Calculated properties

[DFT-PBE] B4Ge2Hg2O11 [C2]: formation energy = -1.77 eV/atom
[DFT-HSE06] As2TeSe2 [Cm]: computed Eg (direct) = 1.28 eV, computed Eg (with SOC) = 0.83 eV [observed: As2TeSe2 (amorphous): optical gap 1.0 eV (298 K, glass; edge at 15% transmission, 0.178 cm thick (absorption about 8 cm-1), optical transmission)]
[r2SCAN+rVV10] Li3BO3 [Pnma]: incompressibility = 66 GPa
[r2SCAN+U] Mn2VO4 [P41]: volume = 11.4 Å³ per atom
[r2SCAN+U] Rb3Co2O5 [P1]: volume = 17.8 Å³ per atom
[r2SCAN+rVV10] Li2PbS4Si [I-42m]: ρ_calc = 3.90 g cm⁻³, ΔE vs. competing phases = -25 meV per atom, cohesion energy = 4.03 eV/atom
[DFT-r2SCAN] Mn3As [Pm-3n]: largest local moment = 3.42 Bohr magnetons, μ_0M_s = 0.69 T, magnitude of the spin polarisation of the Fermi-level density of states = 15 %, energy gain of the FM state over the most stable alternative spin configuration = -113 meV per magnetic atom
[DFT-PBE] MgO2V [R-3m]: total magnetic moment per atom = 0.75 μB per atom
[DFT-r2SCAN] CuLuRaSe3 [C2/m]: volume = 27.9 Å³ per atom
[DFT-r2SCAN] Li2NbO6Os [Pc]: largest local moment = 1.10 Bohr magnetons, μ_0M_s = 0.00 T, energy gain of the FM state over the most stable alternative spin configuration = -264 meV per magnetic atom
[DFT-PBE] HoRbSe2 [R-3m] (remark: 4f levels left out): computed Eg (direct) = 2.72 eV
[GW (G₀W₀@r2SCAN)] monoclinic lithium metavanadate: computed energy gap = 5.46 eV [observed: band gap 3.1 eV (powder, 295 K, diffuse reflectance)]